## lead hafnium oxide (PbHfO3) (space group R3m)
TASK results
calculated widest gap near the Fermi level: 4.656 eV
calculated gap between filled and empty levels: 4.656 eV
lab value: PbHfO3 (perovskite, Pbam): band gap = 3.4 eV (optical measurement)

## β-cuprous iodide (space group P-3m1), S(I), 1 in 18
LDA results
remark: doubtful: the moment doesn't fit the electron count, so bands are partly filled on this k-mesh
net spin moment of the cell: 0.813 μB
largest spin moment on one atom: 0.148 μB

## Mg2SeI2 (space group R-3m), sheet, 1 layer
MACE-MPA-0+D3(BJ) (machine-learned potential) results
formation energy: -1.31 eV/atom

## calcium wolframate (CaWO4) (space group C2/c), Ti(W), 1 in 4
PBEsol results
calculated widest gap near the Fermi level: 3.429 eV
calculated gap between filled and empty levels: 0.000 eV

## Ir4CoAl5 (space group P4/mmm)
PBEsol+DMFT results
largest lasting moment of a d shell in the paramagnet: 0.275 μB
largest instantaneous moment of a d shell: 1.349 μB
mass enhancement of the quasiparticles: 1.342

## IrZn2Ge (space group P63/mmc)
MACE-MPA-0 (machine-learned potential) results
volume: 15.8 Å³/atom

## Rb2NiSb2 (space group Cmcm), (100)-oriented surface, 14.7 Å film
vdW-DF3-opt1 results
remark: doubtful: it includes the strain energy of another functional's geometry
surface energy: 0.29 J/m2

## Rb3Ag3As2 (space group R-3m)
OFR2 results
mean electron effective mass: 0.31 m_e

## Rh3Bi2S2 (space group R-3m), Mn(Rh), 1 in 12
PBEsol results
remark: doubtful
net spin moment of the cell: 3.533 μB

## ordered Cd0.5Zn0.5S (space group P-4m2), (100)-oriented surface, 13.8 Å film
Stillinger-Weber (force field) results
surface energy: 1.02 J/m2

## cubic rubidium hexafluorotitanate(IV) (space group Fm-3m), Ti(i)^0, 36-atom cell, from the pure elements
PBEsol results
formation energy: 1.43 eV

## HfZrTiTe6 (space group Cm)
LDA results
density of states within about 0.2 eV of the Fermi level: 0.370 states/eV per atom

## wurtzite magnesium telluride (space group P63mc), Y(Mg), 1 in 24
DD-r²SCANH results
net spin moment of the cell: 1 μB

## Ca6Cu6AsP3Sb2 (space group P-6)
PET-OMAD-S (machine-learned potential) results
transverse speed of sound in a polycrystal: 3.010 km/s
elastic Debye temperature: 376.2 K

## Zr3IrN (space group Cmcm), neutral N vacancy, 30-atom cell
r2SCAN results
mean outward shift of the defect site's first shell of neighbours: 0.076 Å
largest shift of a host atom: 0.103 Å

## Ru2Ge3 (space group P-4c2), Mo substituting for Ge (5-fold site), 4.17% Mo
r2SCAN results
lattice constant a: 5.744 Å
lattice constant c: 9.314 Å
mean distance from the doped site to its 2 nearest neighbours: 2.490 Å
change in volume per atom: 0.684 %

## CaHgSn (space group P63mc), (10-10) surface, 8.3 Å film
HSE06 results
density of states within about 0.2 eV of the Fermi level: 0.420 states/eV per atom

## AuSnBi (space group P3m1), (11-20)-oriented surface, 6.3 Å film
PBEsol results
work function: 4.31 eV

## NiCu2Al4 (space group I4/mmm), Ni(Al)^0, 28-atom cell, from the pure elements
OFR2 results
remark: doubtful: it includes the strain energy of another functional's geometry
formation energy: 0.33 eV

## ordered Sr0.5Ca0.5PtAl3 (space group Amm2)
OFR2 results
volume: 19.9 Å³/atom

## VTlF2 (space group R-3m)
HSE06 results
calculated band gap: 0.00 eV

## ordered Ga0.5Al0.5As0.5Sb0.5 (space group R3m), Mg(Ga) (next to 4 As), 1 in 8
r2SCAN results
substitution energy: -0.20 eV

## AlB2-type ZrB2 (space group P6/mmm), Al substituting for Zr, 1 in 8
MACE-MPA-0 (machine-learned potential) results
substitution energy: 3.77 eV

## ordered Ta0.5Nb1.5C (space group Pmn21), (100)-oriented surface, 9.2 Å film
SG4 results
density of states within about 0.2 eV of the Fermi level: 0.578 states/eV per atom